DFT results

chalcopyrite zinc silicon arsenide by HSE06 → calculated minimum direct band gap 1.793 eV; vs expt.: smallest direct gap 2.13 eV (chalcopyrite, 300 K, A transition, pseudodirect material)
ordered W0.5Mo0.5S2 (space group #6), ε_biax = -1% in the (001) plane by GFN1-xTB (tight binding) → calculated minimum direct band gap 1.864 eV; vs expt.: unstrained W0.5Mo0.5S2 (alloy, 2H, P63/mmc): smallest direct gap 1.94 eV (80 K, reflectance spectroscopy)
HfZrS4 (space group P-3m1) by HSE06 → calculated minimum direct band gap 2.312 eV
Cd6Se5Te (space group Cm), +2.25% biaxial strain in the (010) plane by PBEsol (remark: doubtful: the gap is so narrow that the bands may be crossed or inverted) → calculated minimum direct band gap 0.071 eV
Zr2SrBaO6 (space group #123), ε_biax = -1.6% in the (110) plane by PBEsol → calculated minimum direct band gap 3.284 eV
Ti2HfPb3O9 (space group #8) by PBE+rVV10L → calculated minimum direct band gap 2.458 eV
Ti2CaSrO6 (space group #44), with the lattice vectors of SrCaZr2O6 by LDA → calculated minimum direct band gap 2.488 eV
rock salt barium sulfide by GW (G0W0 from LDA) → calculated minimum direct band gap 3.623 eV; vs expt.: smallest direct gap 3.94 eV (NaCl structure, 2 K, at X)